According to TASK, the (010) surface of GaAl₄P₃As₂ (space group Cm) (7.8 Å film) has an electron affinity of 3.75 eV.
At the DFT-HSE06 level, BiGaMg₂N₄ (space group Pmc2₁) shows an electron effective mass of 0.16 m_e.
In the lab, undoped Cu2ZnSiS4 (wurtz-stannite, Pmn21) shows a band gap of 2.97 eV (300 K, indirect). At the DFT-HSE06 level, Cu-site Ta (Ta(Cu)) in wurtzite-stannite CZSiS (12.5% Ta) shows a calculated widest gap near the Fermi level of 1.330 eV, a calculated gap between filled and empty levels of 0.270 eV, a net spin moment of the cell of 2 μB and a largest spin moment on one atom of 0.830 μB.
At the DFT (LDA) level, Se-site Bi (Bi(Se)) in HgLiFrSe₂ (space group I-4m2) (1 in 10) shows a calculated gap between filled and empty levels of 0.065 eV.
At the MGGAC level, a two-dimensional (2D) nanosheet of VZrHfS₆ shows a largest spin moment on one atom of 1.070 μB.
According to DFT (LDA), PdGeSe₄ (space group P2/m) has a density of states within about 0.2 eV of the Fermi level of 0.313 states/eV per atom.
At the SCAN level, Pb₃SrO₄ (space group Pm-3m) (remark: doubtful: the cell and its end members may not have kept one structure) shows an energy of mixing from SrO and PbO in the Fm-3m structure of -34.09 meV/atom.
As measured, bulk NbNi2Ga (Fm-3m) has a band gap of 0 eV (a metal, no gap). According to DFT-r2SCAN, the (110) surface of Heusler NbNi2Ga (space group Fm-3m) (6.3 Å film) has a calculated band gap of 0.00 eV.
According to DFT-r2SCAN, Ba3Sr3Bi2SbCl3 (space group Cm) has a formation energy of -1.79 eV/atom.
According to optB88-vdW, a sheet of Re2SSeTe2 (space group P-1) (3 layers) has an electron affinity of 4.16 eV.
At the sX-LDA level, the (001) surface of AgAs₂ (space group P2₁/c) (3.9 Å film) (remark: doubtful: it includes the strain energy of another functional's geometry) shows a surface energy of 0.77 J/m2.
At the DFT-r2SCAN level, the (100) surface of CaPtAl (space group Pnma) (10.6 Å film) shows a calculated band gap of 0.00 eV.
According to HISS, a neutral vacancy on the Sc sublattice (V(Sc)) (3-fold site) in Sc₃C (space group R-3m) (36-atom cell) has a density of states within about 0.4 eV of the Fermi level of 0.631 states/eV per atom.
According to DFT-HSE06, the (11-20) surface of GaYN₂ (space group P3m1) (7.0 Å film) has a calculated band gap of 2.40 eV.
At the PET-OMAD-S (machine-learned potential) level, a neutral vacancy on the Ge sublattice (V(Ge)) (site 5 of 5) in ordered GeSe₀.₄Te₀.₆ (space group Cm) (30-atom cell, from the pure elements) shows a formation energy of 0.24 eV.
According to DFT (LDA), half-Heusler PtTiGe has a bulk modulus of 178 GPa.
According to HSEsol, the (111) surface of Ga₂Sc₆N (space group Fm-3m) (15.0 Å film) has a calculated band gap of 0.00 eV.
At the PBEsol+U level, the (100) surface of BaMnAs2O8 (space group C2/m) (8.1 Å film) (remark: not the ground state; doubtful: it includes the strain energy of another functional's geometry) shows a surface energy of 1.40 J/m2.
At the PET-OMat-S (machine-learned potential) level, Mn4FeRh7Si4 (space group P-43m) shows a bulk modulus of 210 GPa.
At the BEEF-vdW level, Zr-site vanadium (site 2 of 2) in Zr₃Y₄O₁₂ (space group P-1) (1 in 6) (remark: doubtful: it includes the strain energy of another functional's geometry) shows a substitution energy of 4.08 eV.
At the PET-MAD-S 1.6 (machine-learned potential) level, CaCu2Ge (space group P63/mmc) shows a volume of 18.5 Å³/atom.
According to DFT-r2SCAN, neutral antisite Cl on the N sublattice (Cl(N)) in MnN₂Cl₂ (space group C2/m) (35-atom cell) (remark: not the ground state) has a net spin moment of the cell of 37 μB and a largest spin moment on one atom of 4.574 μB.
At the DFT-r2SCAN level, Nb₅HfC₃N₃ (space group P3m1) shows a lattice constant a of 3.066 Å and a lattice constant c of 16.41 Å.
According to MACE-MPA-0 (machine-learned potential), Mo12Rh3Pb (space group Fm-3) has a transverse speed of sound in a polycrystal of 2.724 km/s and an elastic Debye temperature of 361.7 K.
According to DFT-PBEsol, the (100) surface of Co₃FeSc₄ (space group I4/mmm) (6.5 Å film) has a surface energy of 2.02 J/m2.
According to r2SCAN+rVV10, the (100) surface of Mg₂B (space group C2/m) (10.8 Å film) (remark: doubtful: it includes the strain energy of another functional's geometry) has a surface energy of 1.27 J/m2.
At the DFT-HSE06 level, a neutral vacancy on the Sn sublattice (V(Sn)) (9-fold site) in Sn₃PdSr (space group I4mm) (25-atom cell, from the pure elements) (remark: doubtful: it includes the strain energy of another functional's geometry) shows a formation energy of 1.20 eV.
At the DFT-PBEsol level, the (11-20) surface of ZnAg₂La (space group R-3m) (4.6 Å film) shows a calculated band gap of 0.00 eV.
At the OFR2 level, the neutral H interstitial (Hᵢ) in Al₆Cu₂CoRu (space group P3m1) (30-atom cell) shows a density of states within about 0.4 eV of the Fermi level of 0.333 states/eV per atom.
At the HISS level, a neutral Sr vacancy (site 1 of 3) in BaSr3Zr4O12 (space group Pm) (40-atom cell) shows a calculated widest gap near the Fermi level of 4.705 eV, a calculated gap between filled and empty levels of 0.712 eV, a net spin moment of the cell of 2 μB and a largest spin moment on one atom of 0.650 μB.
According to DFT-r2SCAN, C substituting for N (site 6 of 8) in Ga2AlB5N8 (space group R3m) (3.12% C) (remark: doubtful: the moment doesn't fit the electron count, so bands are partly filled on this k-mesh) has a net spin moment of the cell of 0.836 μB and a largest spin moment on one atom of 0.238 μB.
According to DFT-HSE06, the (101) surface of Ga₄V₂Ca (space group I4/mmm) (8.1 Å film) has a density of states within about 0.2 eV of the Fermi level of 0.380 states/eV per atom.